Simulation summary

Calculations on intermetallic Na2MgZn [#194] with DFT-LDA yield a volume of 23.6 Å^3/atom.
With DFT (PBEsol), we obtain for ZrNb3C2N2 [#6] a volume of 11.3 Å^3/atom.
As measured, unstrained LiHg (Pm-3m) has a volume of 17.76 Å³/atom (diffraction). Calculations on CsCl-type LiHg ([110] axis strained uniaxially by +1.5%) with DFT (PBEsol) yield a volume of 17.6 Å^3/atom.
Calculations on Nb2Se3Te [#156] (+1% (0001) biaxial strain) with PBE+D3(BJ) yield a volume of 22.0 Å^3/atom.
Calculations on Bi2O2Te [I4/mmm] with r2SCAN meta-GGA yield a volume of 20.3 Å^3/atom.
Calculations on TiTeO4 [#65] with MACE-MPA-0 (machine-learned potential) yield a volume of 12.6 Å^3/atom.
With DFT-LDA, we obtain for In3GaSe4 [P3m1] (+0.5% uniaxial strain along [0001]) a volume of 27.3 Å^3/atom.
With rev-vdW-DF2, we obtain for ZrWMo2Se2Te6 [Pm] (at 2 GPa) a volume of 24.0 Å^3/atom.
With DFT (PBEsol), we obtain for tin silicide (SnSi7) [#146] (external pressure of 3 GPa) a volume of 18.5 Å^3/atom.
Calculations on copper aluminum selenide (CuAl5Se8) [#216] with optB88-vdW yield a volume of 21.6 Å^3/atom.
Calculations on rubidium potassium tantalum oxide (Rb2KTaO8) [#121] with MACE-MPA-0 (machine-learned potential) yield a volume of 17.5 Å^3/atom.
In the lab, unstrained SnCu (P63/mmc) shows a volume of 19.33 Å³/atom (diffraction). With PET-MAD-S 1.6 (machine-learned potential), we obtain for NiAs-type SnCu [P63/mmc] (+1% uniaxial strain along [0001]) a volume of 18.8 Å^3/atom.
With r2SCAN meta-GGA, we obtain for Ta3Nb2N5 [Amm2] (-0.5% biaxial strain in the (001) plane) a volume of 10.7 Å^3/atom.
Calculations on Sc2ZrGeO7 [Cmc21] with DFT (PBE) yield a volume of 12.2 Å^3/atom.
Calculations on intermetallic Cu5Hg [#156] with DFT (PBE) yield a volume of 14.1 Å^3/atom.
With PBE+D3(BJ), we obtain for stannic chloride (SnCl4) [#13] (remark: doubtful) a volume of 27.2 Å^3/atom.